{"compound": "Ta4FeSi", "space_group": "P4/mcc", "method": "r²SCAN", "cell volume per atom [Å³/atom]": 16.0}
{"compound": "LaNiAl4", "space_group": "Pmma", "method": "r²SCAN", "elongation ratio of the Wulff shape": 1.01, "flatness of the equilibrium crystal habit": 1.2, "fractional area of the dominant set of symmetry-equivalent faces on the Wulff polyhedron [%]": 36, "mean specific surface energy of the Wulff polyhedron [J m⁻²]": 1.078, "energy of formation of a 5 nm nanocrystal [eV/atom]": -0.348, "sphericity of the equilibrium crystal shape": 0.94}
{"compound": "K2Tc3S6", "space_group": "C2/c, monoclinic", "method": "HSE06", "calculated direct gap E_g^dir [eV]": 1.75, "calculated E_gap with SO coupling [eV]": 1.74}
{"compound": "Hf2SiAs2Te", "space_group": "P-4m2", "method": "r²SCAN", "cell volume per atom [Å³/atom]": 19.9}
{"compound": "Sc2Mn3Ir", "space_group": "C2/m, monoclinic", "system": "(31-1) slab", "method": "r²SCAN", "E_vac − E_F [eV]": 3.91}
{"compound": "(NH4)2C4O6N8·2H2O", "space_group": "P-1, triclinic", "method": "r2SCAN+rVV10", "formation enthalpy [eV/atom]": -0.35}
{"compound": "BaSn3O4", "space_group": "P-62c, hexagonal", "method": "r2SCAN+rVV10", "surface energy for the energetically favored orientation and termination [J m⁻²]": 0.56}
{"compound": "RbHf2N3", "space_group": "I4/mmm, tetragonal", "method": "HSE06", "calculated band gap [eV]": 2.39}
{"compound": "Ti3Nb2Ge3", "space_group": "P63/mcm, hexagonal", "method": "r²SCAN", "shear modulus G [GPa]": 67, "Young's modulus (Y) [GPa]": 175}
{"compound": "YCu2O4", "space_group": "C2/c, monoclinic", "method": "r²SCAN", "shear modulus G [GPa]": 71, "Young's modulus (Y) [GPa]": 188}
{"compound": "beta-ZrSi", "space_group": "Cmcm, orthorhombic", "system": "face: (0 1 0)", "method": "r²SCAN", "minimum surface energy among terminations of the (010) plane [J m⁻²]": 2.00, "(010) work function for the energetically most favorable termination [eV]": 3.27}
{"compound": "Zn6GeSi2Se12", "space_group": "I-42m, tetragonal", "method": "r²SCAN", "shear modulus G [GPa]": 24, "Young's modulus (Y) [GPa]": 61}
{"compound": "GeO", "space_group": "P212121", "method": "r²SCAN", "elongation ratio of the Wulff shape": 1.08, "flatness of the equilibrium crystal habit": 1.189, "fractional area of the dominant set of symmetry-equivalent faces on the Wulff polyhedron [%]": 34, "mean specific surface energy of the Wulff polyhedron [J m⁻²]": 0.31, "energy of formation of a 5 nm nanocrystal [eV/atom]": -1.133, "sphericity of the equilibrium crystal shape": 0.89}
{"compound": "Ge3Si13", "space_group": "P1", "method": "HSE06", "cell volume per atom [Å³/atom]": 20.6}
{"compound": "Zr3Cd3O", "space_group": "Fd-3m, cubic", "method": "r²SCAN", "D_calc [g/cm3]": 8.08, "formation energy ΔE_cp relative to the most competing phases [meV atom⁻¹]": 45, "cohesive energy (E_coh) [eV/atom]": 4.19, "Fermi-level density of states [per eV per atom]": 0.55}
{"compound": "Mg18Hg17ZnS36", "space_group": "C2, monoclinic", "method": "r2SCANh", "magnetization M [μB/atom]": 0.00}
{"compound": "SrLa3Ru", "space_group": "Pm-3m, cubic", "method": "r²SCAN", "shear modulus G [GPa]": 15, "Young's modulus (Y) [GPa]": 41}
{"compound": "Cu8Al7BO16", "space_group": "R-3m, rhombohedral", "method": "B3LYP", "D_calc [g/cm3]": 5.06, "formation energy ΔE_cp relative to the most competing phases [meV atom⁻¹]": 152}
{"compound": "MgO", "space_group": "Fm-3m, cubic", "system": "zinc on the magnesium site", "method": "r2SCAN, against HSE06's band edges", "E_C − E_D [eV]": 5.60, "depth ΔE of the deepest defect level from the closer of E_c and E_v [eV]": 0.94}
{"compound": "Cs8K8Pb15TcCl48", "space_group": "P1, triclinic", "method": "HSE06", "calculated band gap [eV]": 3.09}
{"compound": "Cu2MgSnS4", "space_group": "I-42m", "method": "HSE06", "calculated band gap [eV]": 1.51, "experiment": "band gap = 1.6 eV"}
{"compound": "Pr2N", "space_group": "R-3m, rhombohedral", "method": "r2SCAN+rVV10", "incompressibility [GPa]": 60}
{"compound": "Sc2NbCrC3", "space_group": "C2/m, monoclinic", "method": "r²SCAN", "formation enthalpy [eV/atom]": -0.51}
{"compound": "Pt5TlSi", "space_group": "P4/mmm, tetragonal", "method": "r²SCAN", "magnetization M [μB/atom]": 0.00}
{"compound": "Ag5TlIn7", "space_group": "Imm2, orthorhombic", "method": "r²SCAN", "shear modulus G [GPa]": 20, "Young's modulus (Y) [GPa]": 55}
{"compound": "CaCuGe2", "space_group": "Cmcm, orthorhombic", "method": "r²SCAN", "D_calc [g/cm3]": 5.42, "formation energy ΔE_cp relative to the most competing phases [meV atom⁻¹]": 21, "cohesive energy (E_coh) [eV/atom]": 3.88, "Fermi-level density of states [per eV per atom]": 0.27}
{"compound": "Ti2VC2", "space_group": "C2/m, monoclinic", "system": "(101) slab", "method": "r²SCAN", "surface energy per unit area [J m⁻²]": 2.27}
{"compound": "Na2Mg5(PO4)4", "space_group": "P-1, triclinic", "method": "r²SCAN", "incompressibility [GPa]": 87}
{"compound": "low tridymite (SiO2)", "space_group": "Cc, monoclinic", "method": "r²SCAN", "cell volume per atom [Å³/atom]": 14.8, "experiment": "volume = 14.74 Å³/atom (298 K, diffraction)"}
{"compound": "hexagonal TaB2", "system": "(10-11) slab", "method": "r²SCAN", "surface energy per unit area [J m⁻²]": 1.51}
{"compound": "Li3SbS4", "space_group": "Pmn21, orthorhombic", "method": "r²SCAN", "incompressibility [GPa]": 31}
{"compound": "KNa2BaFeTi3Si4O18", "space_group": "P1, triclinic", "system": "neutral oxygen vacancy, O-rich conditions", "method": "r2SCAN+U", "formation enthalpy [eV]": 2.77}